First-principles data

At the r²SCAN level, Na2Mn3Ge5O14 (No. 2) shows a net magnetic moment μ of 0.2 μB/atom.

At the PET-MAD-S 1.6 (machine-learned potential) level, Y3AlO6 (No. 146) shows an average volume per atom of 13 Å³/atom.

At the r²SCAN+D3(BJ) level, MgCdTe2 (No. 115) shows an E_form of -0.8 eV atom⁻¹.

According to r²SCAN, PbMg2SeTe2 (No. 44) (+2% uniaxial strain along [010], other dimensions held) has a calculated minimum direct band gap of 1.949 eV.

According to r²SCAN, CuO (No. 186) has an electronic density of states near the Fermi level (within about 0.2 eV) of 1.121 states/eV per atom and an average v_F of 2.314 10⁵ m/s.

According to PBE+D3(BJ), Sb2STe2 (No. 160) (+1% biaxial strain in the (0001) plane) has an average volume per atom of 29 Å³/atom.

At the GGA-PBE level, In2Al3NAs4 (No. 160) shows an E_form of -0.2 eV atom⁻¹.

According to GW (G0W0 from PBE), MoSSe (No. 187) (at 2 GPa) has a calculated minimum direct band gap of 1.457 eV.

According to SevenNet-0 (machine-learned potential), Sr2RuSnO6 (No. 87) (+1.6% uniaxial strain along [001]) has a strain energy of 1.712 meV per atom and an axial stress under uniaxial loading (tensile positive) of 2.534 GPa.

According to GGA-PBEsol, Cd2Zn2SeSTe2 (No. 156) has an average volume per atom of 27 Å³/atom.

According to r²SCAN, In8P7As (No. 8) (-3% biaxial strain in the (010) plane) has an average electron effective mass of 0.08 m0.

In experiments on unstrained Cs2PtI6 (Fm-3m), the volume is 38.59 Å³/atom (diffraction). At the LDA level, Cs2PtI6 (Fm-3m) (+2.4% biaxial strain in the (111) plane) shows an average volume per atom of 38 Å³/atom.

According to SevenNet-0 (machine-learned potential), MgZnAsF (No. 156) (at 2 GPa) has a wavenumber of the lowest-lying optical phonon at the Brillouin zone centre (negative if imaginary) of -82.52 cm⁻¹.

According to PBE+U, Co2AgP2O8 (No. 14) has a maximum site-projected spin moment of 2.760 μB.

According to GGA-PBEsol, InAlO3 (Imma) (remark: without LO-TO splitting) has a maximum zone-center phonon frequency (no LO-TO splitting) of 715 cm⁻¹.

According to GGA-PBEsol, Ti2NiSi (No. 119) has an average volume per atom of 14 Å³/atom.

According to PET-MAD-S 1.6 (machine-learned potential), BaSrZrSnO6 (F-43m) (+2% biaxial strain in the (001) plane) has a strain energy of 11.75 meV per atom and an average in-plane stress (σ_xx + σ_yy)/2 (tensile > 0) of 6.383 GPa.

At the GGA-PBEsol level, YGaAl4N6 (No. 8) (+1.5% biaxial strain in the (100) plane) shows an average volume per atom of 12 Å³/atom.

At the r²SCAN+SOC level, a nanosheet of Hf3TiTe8 shows a work function of 4.8 eV.

According to GGA-PBEsol, Pb2ZrTiO6 (No. 99) (+2.4% biaxial strain in the (110) plane) has a calculated minimum direct band gap of 2.132 eV.

At the r²SCAN+D3(BJ) level, W2Se3S (No. 8) (+2.4% biaxial strain in the (001) plane, other dimensions held) shows a calculated band-gap energy of 0.8 eV.

As measured, unstrained SiO2 (P42/mnm) has an optical gap of 8.75 eV (single crystal, 290 K, optical absorption threshold). According to GGA-PBEsol, α-cristobalite SiO2 (P43212) (+1% uniaxial strain along [110]) has a calculated minimum direct band gap of 5.522 eV.

According to GGA-PBE, MnCoNi6 (P4/mmm) has an electronic density of states near the Fermi level (within about 0.2 eV) of 1.100 states/eV per atom, a spin polarisation near the Fermi level of -63.56 % and a maximum site-projected spin moment of 3.179 μB.

According to MACE-MPA-0 (machine-learned potential), Ag2CdSiSe4 (No. 82) has a wavenumber of the lowest-lying optical phonon at the Brillouin zone centre (negative if imaginary) of 19.70 cm⁻¹.